Simulation summary

tetragonal GaInCa2P2 (No. 99) (at 3 gigapascals) was studied in r2SCAN+SOC, where its cell volume per atom equals 23.1 Å³/atom.
SrZrAg2 (P4/mmm) was studied in r2SCAN+SOC, where its cell volume per atom equals 24.2 Å³/atom.
Within rev-vdW-DF2, rhombohedral As2S2Se (No. 160) is found to have a cell volume per atom of 21.4 Å³/atom.
tetragonal Au6PdCd (No. 139) (at 2 gigapascals) was studied in PET-OMat-S (machine-learned potential), where its cell volume per atom equals 17.6 Å³/atom.
Within hybrid DFT (HSE06), monoclinic barium triselenide (No. 12) is found to have a cell volume per atom of 29.3 Å³/atom. Measurements on BaSe3 (P-421m) find a volume of 28.15 Å³/atom (diffraction).
delafossite copper gallium oxide (No. 166) (under biaxial strain of +1% in the (10-10) plane) was studied in hybrid DFT (HSE06), where its cell volume per atom equals 11.1 Å³/atom. Experimentally, unstrained CuGaO2 (R-3m) has a volume of 11.32 Å³/atom (diffraction).
Within PET-OMAD-S (machine-learned potential), orthorhombic Ga2AlInSb4 (No. 38) is found to have a cell volume per atom of 30.1 Å³/atom.
NaCl-type cadmium sulfide (under biaxial strain of +3% in the (111) plane) was studied in DFT (r2SCAN), where its cell volume per atom equals 21.0 Å³/atom. Experimentally, unstrained CdS (F-43m) has a volume of 24.81 Å³/atom (diffraction).